Task: estimate the rVV10 result for Nb1 Se4 Te4 W3 (P3m1, No. 156).
Answer: volume 24.3 Å³/atom

Q: What does DFT (PBE) give for La2V2O9 (C2/m) (at 7.5 GPa)?
A: The volume is 12.9 Å³/atom.

Task: estimate the DFT (PBEsol) result for Hf5C4N (R-3m) (+1.2% biaxial strain in the (0001) plane).
Answer: volume 12.3 Å³/atom

Q: What does DFT (PBEsol) give for Hf1 Se8 Si2 Zr1 (C222, No. 21)?
A: The volume is 26.0 Å³/atom.

Q: What does PET-MAD-S 1.6 (machine-learned potential) give for Nb1 Sn2 (Fddd, No. 70)?
A: The volume is 22.4 Å³/atom.
Measurements on Nb1 Sn2 (Fddd) find a volume of 22.12 Å³/atom (diffraction).

Q: What does r2SCAN+rVV10 give for h-boron nitride (ε_biax = -4.5% in the (0001) plane)?
A: The volume is 8.0 Å³/atom.
As measured, unstrained BN (P63/mmc) has a volume of 9.04 Å³/atom (diffraction).

Q: What does PET-MAD-S 1.6 (machine-learned potential) give for Pb1 S5 Zn4 (I-4m2, No. 119)?
A: The volume is 22.1 Å³/atom.

Q: What does PBE+U give for Cr2 K2 Nb4 O13 (C2/m, No. 12)?
A: The volume is 15.0 Å³/atom.

Task: estimate the DFT (r2SCAN) result for Zr2Ti3N5 (C2/m) (at 4.5 GPa).
Answer: volume 10.5 Å³/atom

Q: What does PET-OMAD-S (machine-learned potential) give for chalcopyrite ZnSiSb2?
A: The volume is 27.1 Å³/atom.

Q: What does DFT (PBEsol) give for As4 Ca1 Mg1 Zn4 (P2/m, No. 10)?
A: The volume is 19.6 Å³/atom.

Task: estimate the DFT (PBE) result for Sr2OI2 (Ibam) (-0.5% biaxial strain in the (100) plane).
Answer: volume 33.0 Å³/atom
Measurements on unstrained Sr2OI2 (Ibam) find a volume of 31.09 Å³/atom (173 K, diffraction).

Q: What does WC give for nickel (Fm-3m, No. 225)?
A: The volume is 10.5 Å³/atom.
Experiment gives it a volume of 10.94 Å³/atom (diffraction).

Q: What does DFT (PBEsol) give for tantalum trialuminide (P4/mmm, No. 123)?
A: The volume is 16.4 Å³/atom.
In the lab, TaAl3 (I4/mmm) shows a volume of 15.75 Å³/atom (293 K, diffraction).

Task: estimate the MACE-MPA-0+D3(BJ) (machine-learned potential) result for Hf1 O8 Ti3 (C2/m, No. 12) (ε_biax = +3% in the (100) plane).
Answer: volume 11.2 Å³/atom

Task: estimate the PET-OMat-S (machine-learned potential) result for C15 ThOs2.
Answer: volume 19.3 Å³/atom
Experimentally, it has a volume of 19.04 Å³/atom (diffraction).

Q: What does DFT (r2SCAN) give for nickel trialuminide (R-3m, No. 166)?
A: The volume is 14.1 Å³/atom.

Task: estimate the DFT (PBE) result for TiCrAlC (P-3m1) (-1% biaxial strain in the (0001) plane).
Answer: volume 12.3 Å³/atom

Q: What does DFT (LDA) give for Cd3 Mg1 O6 Zn2 (P31m, No. 157)?
A: The volume is 13.5 Å³/atom.

Task: estimate the DFT (LDA) result for Cl1 N1 Nb1 (Pmn21, No. 31).
Answer: volume 17.4 Å³/atom

Q: What does PET-OMAD-S (machine-learned potential) give for Pb1 S1 Sn1 Te1 (R3m, No. 160) (at p = 0.5 GPa)?
A: The volume is 28.0 Å³/atom.

Task: estimate the PET-OMat-S (machine-learned potential) result for 10H-zinc sulfide.
Answer: volume 20.2 Å³/atom
When ZnS (P63mc) is measured, the volume is 19.76 Å³/atom (10-layer polytype, diffraction).

Q: What does MS2 give for CsCl-type ScCu?
A: The volume is 16.9 Å³/atom.
Measurements on ScCu (Pm-3m) find a volume of 17.26 Å³/atom (diffraction).

Task: estimate the GFN1-xTB (tight binding) result for B3 N2 P1 (Imm2, No. 44) (uniaxial strain ∥ [100]: +1.6%).
Answer: volume 7.9 Å³/atom